Calculated properties

Q: What does r2SCAN meta-GGA give for beta-CdUO₄ (temperature: 300)?
A: The r2SCAN Boltzmann-transport lattice thermal conductivity κl along the best-conducting direction at 300 K is 12.60 W/mK, the lattice thermal conductivity along the least conductive direction at 300 K (r2SCAN) is 5.90 W/mK, the ratio of the largest to the smallest principal lattice thermal conductivity at 300 K calculated with r2SCAN is 2.1, the isotope-pure κph at T = 300 K, averaged over directions (BTE, r2SCAN) is 8.96 W/mK, the mean relative phonon linewidth at 300 K (r2SCAN) is 2.6 % and the wave-like tunneling fraction of the lattice thermal conductivity at 300 K from the Boltzmann transport equation with r2SCAN is 3 %.

Q: What does r2SCAN+rVV10 give for LiCaBi₂I in P4/nmm?
A: The atomic volume is 29.0 A^3/atom.

Task: estimate the r2SCAN meta-GGA result for La₆PbBiO₂ in Fm-3m.
Answer: calculated density 8.13 g/cc, decomposition energy (negative if stable) 69 meV atom⁻¹, E_coh per atom 5.08 eV/atom and N(EF) 1.05 per eV per atom

Q: What does r2SCAN with independent particles and HSE06's gap, where absorption reaches 1 per μm give for LiCa₃NbN₄ in C2/c (remark: by direct transitions alone, 0.92 eV above the indirect gap)?
A: The threshold energy hν for an absorption coefficient of 1 per micron is 2.91 eV.

Task: estimate the HSE06 hybrid DFT result for Li₁₅(N₃)Te₇ in Cm.
Answer: theoretical minimum direct band gap 2.97 eV, calculated density 3.14 g/cc and decomposition energy (negative if stable) 58 meV atom⁻¹

Task: estimate the r2SCAN meta-GGA result for Na₂CdSiO₄ in Pmn2₁.
Answer: atomic volume 13.6 A^3/atom

Q: What does r2SCAN meta-GGA give for Y3PS3 in I4132?
A: The calculated density is 3.71 g/cc and the E_coh per atom is 5.76 eV/atom.

Task: estimate the phonons alone in PBEsol, at 300 K result for Sc₃SnB in Pm-3m.
Answer: electron mean free path at 300 K 10.7 nm

Q: What does r2SCAN meta-GGA give for KAlGe in P4/nmm?
A: The bulk resistivity at room temperature is 105.8 μΩ·cm.

Task: estimate the r2SCAN meta-GGA result for RbLiZn₂Te₃ in Ama2.
Answer: atomic volume 32.1 A^3/atom

Task: estimate the r2SCAN+rVV10 result for Pb₂(CO₃)I₂ in P4/mbm.
Answer: calculated density 6.91 g/cc, decomposition energy (negative if stable) 6 meV atom⁻¹ and E_coh per atom 4.40 eV/atom

Task: estimate the r2SCAN, from the optical spectrum result for SrAu₂Ga₂ in P4/nmm.
Answer: plasma frequency of the Drude term 5.23 eV

Task: estimate the HSE06 hybrid DFT result for CaGeO₃ wollastonite in P-1.
Answer: theoretical minimum direct band gap 5.59 eV

Task: estimate the r2SCAN meta-GGA result for BaCaF4 in Cmc21.
Answer: theoretical energy gap 7.14 eV

Q: What does DFT (PBEsol) give for RhCuBe₂ in Fm-3m?
A: The resistivity of a square wire of width 8 nm at 300 K is 19.3 μΩ·cm.

Task: estimate the r2SCAN+D4 result for rhombohedral CuI in R-3m.
Answer: atomic volume 26.5 A^3/atom
In experiments on CuI (F-43m), the volume is 27.74 Å³/atom (diffraction).

Task: estimate the HSE06+D3 result for LiBa(CO₃)F in P-6c2.
Answer: atomic volume 12.7 A^3/atom

Q: What does DFT (PBEsol) give for Ba2BiPtO6 in Fm-3m?
A: The net spin moment is 0.00 μB/atom.

Q: What does r2SCAN+rVV10 give for ordered PbZr₀.₅Ti₀.₅O₃ in P4mm?
A: The theoretical energy gap is 2.79 eV.

Task: estimate the r2SCAN+rVV10 result for LiAgMgI4 in I-4.
Answer: calculated density 4.31 g/cc, decomposition energy (negative if stable) 36 meV atom⁻¹ and E_coh per atom 2.73 eV/atom

Task: estimate the r2SCAN+rVV10 result for RbCu₃Cl₄ in R32.
Answer: enthalpy of formation -1.01 eV/atom

Task: estimate the phonons alone in PBEsol, at 300 K result for SrAg₂As₂ in I4/mmm.
Answer: electron mean free path at 300 K 3.5 nm

Task: estimate the r2SCAN+rVV10 result for InNb₆Se₂S₆ in P-3.
Answer: calculated density 5.96 g/cc, decomposition energy (negative if stable) 31 meV atom⁻¹, E_coh per atom 5.62 eV/atom and N(EF) 0.19 per eV per atom

Q: What does r2SCAN+rVV10 give for TlCu₂I₃ in Cmcm?
A: The highest hole effective mass in any crystal direction is 1.48 m₀, the splitting between the top two valence bands at the VBM is 0.35 eV, the smallest vertical gap to the next band up among states near the conduction band edge is 0.54 eV and the minimum energy spacing between the highest and second-highest valence bands near the band edge is 0.26 eV.